{"compound": "MgHf3As4", "space_group": "No. 221", "method": "r2SCAN", "lowest optical-branch frequency at the BZ center (negative for an imaginary mode) [cm^-1]": 55.42}
{"compound": "NiSn", "space_group": "P63/mmc", "method": "optB88-vdW", "lowest optical-branch frequency at the BZ center (negative for an imaginary mode) [cm^-1]": 129.4}
{"compound": "ZnS", "space_group": "No. 186", "system": "biaxially strained by +3% in the (0001) plane", "measured": "unstrained ZnS (F-43m): refractive index 2.2645 (polycrystal, at 2000 nm, 295 K); unstrained ZnS (wurtzite, P63mc): size of the birefringence 0.004 (single crystal, at 1400 nm); unstrained ZnS (zincblende, F-43m): electronic permittivity 5.14", "method": "PBEsol", "lowest optical-branch frequency at the BZ center (negative for an imaginary mode) [cm^-1]": 17.95, "one-third of the trace of the high-frequency dielectric tensor": 6.138, "polarization-averaged long-wavelength refractive index": 2.478, "Δn (ne − no)": -0.048}
{"compound": "Cu8Ag", "space_group": "No. 139", "method": "r2SCAN", "lowest optical-branch frequency at the BZ center (negative for an imaginary mode) [cm^-1]": 118.8}
{"compound": "2H-NbS2", "space_group": "P63/mmc", "system": "+1.2% biaxial strain in the (0001) plane", "method": "BEEF-vdW", "lowest optical-branch frequency at the BZ center (negative for an imaginary mode) [cm^-1]": 20.09}
{"compound": "Cs2Na2HgSb2", "space_group": "No. 166", "method": "PBEsol", "lowest optical-branch frequency at the BZ center (negative for an imaginary mode) [cm^-1]": 18.66}
{"compound": "ordered Sn0.1Ge0.3Si0.6", "space_group": "No. 44", "system": "biaxially strained by -3% in the (100) plane", "method": "r2SCAN", "remark": "doubtful: differences from other cells or methods may come from unequal k-meshes, smearings or other settings", "lowest optical-branch frequency at the BZ center (negative for an imaginary mode) [cm^-1]": 56.53}
{"compound": "Ta4CP", "space_group": "C2/m", "method": "r2SCAN", "lowest optical-branch frequency at the BZ center (negative for an imaginary mode) [cm^-1]": 89.45}
{"compound": "Y3FeNi2", "space_group": "No. 123", "method": "HSE06", "lowest optical-branch frequency at the BZ center (negative for an imaginary mode) [cm^-1]": 61.43}
{"compound": "Nb2Ni4Al3Ge3", "space_group": "No. 139", "method": "r2SCAN", "lowest optical-branch frequency at the BZ center (negative for an imaginary mode) [cm^-1]": 85.43}
{"compound": "Pb4SSe2Te", "space_group": "R3m", "system": "at 6 GPa", "method": "r2SCAN", "lowest optical-branch frequency at the BZ center (negative for an imaginary mode) [cm^-1]": 44.83}
{"compound": "MgLu3O", "space_group": "Pm-3m", "system": "+3% biaxial strain in the (111) plane, other dimensions held", "method": "PET-OMAD-S (machine-learned potential)", "lowest optical-branch frequency at the BZ center (negative for an imaginary mode) [cm^-1]": 87.28}
{"compound": "ordered Si0.5Ge0.125Sn0.375", "space_group": "No. 25", "system": "under 2 GPa", "method": "HISS", "lowest optical-branch frequency at the BZ center (negative for an imaginary mode) [cm^-1]": 73.36}
{"compound": "Mn2CoPt9", "space_group": "No. 164", "method": "r2SCAN", "remark": "not the ground state", "lowest optical-branch frequency at the BZ center (negative for an imaginary mode) [cm^-1]": 73.07}
{"compound": "Rb2AuI", "space_group": "R-3m", "method": "r2SCAN", "lowest optical-branch frequency at the BZ center (negative for an imaginary mode) [cm^-1]": 43.30}
{"compound": "rock-salt TiC", "system": "[111] axis strained by +2%, remaining dimensions unchanged", "method": "GFN1-xTB (tight binding)", "lowest optical-branch frequency at the BZ center (negative for an imaginary mode) [cm^-1]": 357.6}
{"compound": "tetragonal CHN", "space_group": "No. 107", "system": "under 4.5 GPa", "method": "vdW-DF-C09", "lowest optical-branch frequency at the BZ center (negative for an imaginary mode) [cm^-1]": 323.7}
{"compound": "Cu2CdSiSSe3", "space_group": "Cm", "system": "-1.6% uniaxial strain along [100]", "method": "PBE0", "lowest optical-branch frequency at the BZ center (negative for an imaginary mode) [cm^-1]": 51.86}
{"compound": "cubic perovskite SrSiO3", "method": "PBEsol", "lowest optical-branch frequency at the BZ center (negative for an imaginary mode) [cm^-1]": 243.5}
{"compound": "ScGaF6", "space_group": "No. 225", "method": "PBEsol", "lowest optical-branch frequency at the BZ center (negative for an imaginary mode) [cm^-1]": -30.14, "one-third of the trace of the high-frequency dielectric tensor": 2.216, "polarization-averaged long-wavelength refractive index": 1.489, "Δn (ne − no)": 0.000}
{"compound": "Ca2AuIn", "space_group": "No. 123", "method": "PBEsol", "lowest optical-branch frequency at the BZ center (negative for an imaginary mode) [cm^-1]": 66.81}
{"compound": "K2AlInTe4", "space_group": "No. 121", "method": "LDA", "lowest optical-branch frequency at the BZ center (negative for an imaginary mode) [cm^-1]": 53.81}
{"compound": "BaPdSiGe2", "space_group": "I4mm", "system": "+2% biaxial strain in the (100) plane", "method": "MACE-MPA-0 (machine-learned potential)", "lowest optical-branch frequency at the BZ center (negative for an imaginary mode) [cm^-1]": 85.28}
{"compound": "ordered Zr0.25Ti0.75S2", "space_group": "No. 166", "system": "under 3 GPa", "method": "GFN1-xTB (tight binding)", "lowest optical-branch frequency at the BZ center (negative for an imaginary mode) [cm^-1]": -70.12}
{"compound": "Cd3STe2", "space_group": "No. 44", "system": "biaxially strained by -3% in the (001) plane", "method": "PBEsol", "lowest optical-branch frequency at the BZ center (negative for an imaginary mode) [cm^-1]": 33.33}
{"compound": "BaHfAs2O8", "space_group": "No. 12", "system": "under 8 GPa", "method": "PBEsol", "lowest optical-branch frequency at the BZ center (negative for an imaginary mode) [cm^-1]": 37.15, "one-third of the trace of the high-frequency dielectric tensor": 3.598, "polarization-averaged long-wavelength refractive index": 1.897}
{"compound": "InAlN2", "space_group": "Pmn21", "method": "PBEsol", "lowest optical-branch frequency at the BZ center (negative for an imaginary mode) [cm^-1]": 101.3, "direction-averaged lattice contribution to the thermal conductivity at 300 K [W/mK]": 63.58, "directionally averaged lattice thermal conductivity at 300 K without isotope scattering [W/mK]": 63.97}
{"compound": "Sr2CaGaN3", "space_group": "P4/mmm", "method": "rev-vdW-DF2", "lowest optical-branch frequency at the BZ center (negative for an imaginary mode) [cm^-1]": 87.04}
{"compound": "Hg2Cd2Se3Te", "space_group": "No. 6", "method": "PBEsol", "lowest optical-branch frequency at the BZ center (negative for an imaginary mode) [cm^-1]": 20.69}
{"compound": "VAgGa2", "space_group": "P4/mmm", "method": "HSE06", "lowest optical-branch frequency at the BZ center (negative for an imaginary mode) [cm^-1]": 52.71}
{"compound": "SnPtO4", "space_group": "No. 10", "method": "PBEsol", "lowest optical-branch frequency at the BZ center (negative for an imaginary mode) [cm^-1]": 122.2}
{"compound": "ZrNbMo4", "space_group": "No. 164", "system": "fixed WNbMo4 cell", "method": "PET-OMat-S (machine-learned potential)", "lowest optical-branch frequency at the BZ center (negative for an imaginary mode) [cm^-1]": 172.7}